According to GGA-PBE, a sheet of TiPbPBr (on the lattice of ZrPbPBr) has a DOS within ~0.2 eV of EF of 0.605 states/eV per atom, a degree of spin polarisation around EF of 16.35 % and a maximum local spin moment of 0.350 Bohr magnetons.
According to r²SCAN, L10 PtZn (ε_biax = +1% in the (001) plane) has a DOS within ~0.2 eV of EF of 0.202 states/eV per atom and a mean carrier speed at the Fermi energy of 11.73 10⁵ m/s.
According to r²SCAN, Sn3Si7 (I-4m2) (+0.75% uniaxial strain along [001]) has a DOS within ~0.2 eV of EF of 0.111 states/eV per atom, a strain energy per atom of 0.396 meV per atom and an axial stress under uniaxial loading (tensile positive) of 0.739 GPa.
According to revTPSS, HfRe2W2Zr (No. 44) has a DOS within ~0.2 eV of EF of 0.626 states/eV per atom.
According to LDA, CdCu2MgO4 (No. 99) (at 2.5 GPa) has a DOS within ~0.2 eV of EF of 0.313 states/eV per atom.
At the LDA (VWN) level, AsSe3Y3 (No. 160) shows a DOS within ~0.2 eV of EF of 0.840 states/eV per atom.
At the GGA-PBEsol level, BaMn2Sb2 (No. 139) (-2.4% strain applied along the [110] axis) (remark: not the ground state) shows a DOS within ~0.2 eV of EF of 0.896 states/eV per atom, a degree of spin polarisation around EF of -34.57 %, a maximum local spin moment of 3.363 Bohr magnetons, a strain energy per atom of 2.055 meV per atom and an axial stress under uniaxial loading (tensile positive) of -1.184 GPa. Experimentally, BaMn2Sb2 (I4/mmm) has an ordered moment of 3.83 μB (for Mn, at 6 K, by neutron diffraction, on a single crystal).
At the LDA level, Zr2AlC MAX phase (P63/mmc) (at 3 GPa) shows a DOS within ~0.2 eV of EF of 0.364 states/eV per atom.